Task: estimate the r²SCAN+D4 result for ordered Ga₀.₇₅Al₀.₂₅As₀.₇₅P₀.₂₅ (Amm2, #38).
Answer: electron effective mass m* 0.11 m_e

Task: estimate the DFT (PBE) result for cinnabar-type CdTe (P3121) (+3% biaxial strain in the (10-10) plane, other dimensions held) (remark: doubtful).
Answer: strain energy 14.55 meV/atom

Task: estimate the PET-OMat-S (machine-learned potential) result for Ga₂AlAsSb₂ (Imm2, #44).
Answer: θD^el 277.7 K

Task: estimate the MS2 result for a two-dimensional structure of ZnAl₂S₄ (remark: doubtful).
Answer: work function Φ 3.03 eV

Q: What does r2SCAN meta-GGA give for Co2PSb (P-6m2)?
A: The density of electronic states g(E) within roughly 0.2 eV on either side of the Fermi level is 0.610 states/eV per atom and the avg. Fermi velocity vF is 4.806 10⁵ m/s.

Q: What does PBE0@PBE give for ordered In₁.₅Al₀.₅O₃ (R3, #146) (+2.4% biaxial strain in the (10-10) plane, other dimensions held)?
A: The calculated band gap is 3.42 eV.

Task: estimate the AM05 result for AlB2N3 (Cmc21) (at 4 GPa).
Answer: harmonic average of the effective mass of holes over crystal directions 1.262 m_e

Q: What does PBE+D3(BJ) give for 14H-SiC?
A: The electron effective mass m* is 0.46 m_e.
In the lab, SiC (α, wurtzite, P63mc) shows an electron mass of 0.6 m_e.

Task: estimate the SCAN result for ordered Sc₀.₇₅In₀.₂₅N (C2/m, #12) (+2% biaxial strain in the (001) plane, other dimensions held).
Answer: calculated Eg^dir 1.760 eV

Task: estimate the PBE+U result for EuCrBC (Pmmn, #59).
Answer: formation enthalpy 0.17 eV/atom

Task: estimate the r2SCAN meta-GGA result for RuCo11 (Pmm2).
Answer: density of electronic states g(E) within roughly 0.4 eV on either side of the Fermi level 0.888 states/eV per atom, spin polarization near the Fermi level -60.15 % and maximum spin magnetic moment on a single atom 1.969 μ_B

Q: What does DFT (PBE) give for NbNi₉Ga₂ (P4/mmm, #123) (-1% biaxial strain in the (001) plane) (remark: doubtful: the average over energy may be far from the value at the Fermi level itself, and can even change the other way)?
A: The density of electronic states g(E) within roughly 0.4 eV on either side of the Fermi level is 0.530 states/eV per atom.

Q: What does PET-OMat-S+D3(BJ) (machine-learned potential) give for Li4Cl3Br (C2/m)?
A: The mean atomic volume is 16.8 Å³ per atom.

Q: What does r2SCAN meta-GGA give for MoWN2 (P-6m2) (P-6m2 order with 12% unlike pairs)?
A: The calculated band gap is 0.00 eV.

Q: What does DFT (PBE) give for ZrMn₆Ga₆ (Immm, #71)?
A: The formation enthalpy is -0.20 eV/atom.

Q: What does SevenNet-0+D3(BJ) (machine-learned potential) give for ordered In₀.₅Ga₀.₅S₀.₂₅Se₀.₇₅ (P3m1, #156) (-2% uniaxial strain along [11-20])?
A: The strain energy is 1.906 meV/atom and the uniaxial stress (tension positive) is -1.171 GPa.

Q: What does MACE-MPA-0 (machine-learned potential) give for Hf2TiMoSi2 (P21/m)?
A: The mean atomic volume is 16.7 Å³ per atom.

Q: What does DFT-LDA give for β-Co (remark: doubtful)?
A: The C44 is 185.7 GPa, the Poisson's ratio (Hill) is 0.299, the longitudinal wave speed cL in a polycrystal is 6.867 km s⁻¹, the aggregate shear-wave velocity VS is 3.675 km s⁻¹ and the θD^el is 566.9 K.
Experiment gives it a C44 of 92 GPa (298 K), a Poisson's ratio of 0.337 (β (fcc), 298 K) and a Debye temperature of 410 K (cubic). Experiment gives Co (P63/mmc) a longitudinal speed of sound of 5.827 km/s (298 K). Experiment gives Co (hcp, P63/mmc) a transverse speed of sound of 3037 m/s (polycrystal).

Task: estimate the DFT (PBE) result for Pb₃Se₂Te (C2/m, #12) (C2/m order).
Answer: formation enthalpy -0.50 eV/atom

Q: What does DFT (PBE) give for ordered NaTa₀.₅Nb₀.₅O₃ (P4/m, #83)?
A: The lowest zone-center optical phonon frequency (negative if imaginary) is -150.8 1/cm.

Task: estimate the PET-MAD-S 1.6 (machine-learned potential) result for TiSiC₂ (P3m1, #156).
Answer: C44 74.07 GPa, Poisson's ratio (Hill) 0.256, longitudinal wave speed cL in a polycrystal 9.553 km s⁻¹, aggregate shear-wave velocity VS 5.475 km s⁻¹ and θD^el 799.4 K

Q: What does SCAN give for Li2CdSn (P-6m2)?
A: The formation enthalpy is 0.01 eV/atom.

Q: What does GW (G0W0 from PBE) give for TiSiO4 (Cmmm)?
A: The calculated band gap is 2.78 eV.

Task: estimate the DFT (PBEsol) result for KLaHf₂O₆ (I4̄2m, #121) (-1.5% uniaxial strain along [001]).
Answer: average transverse strain 0.439 %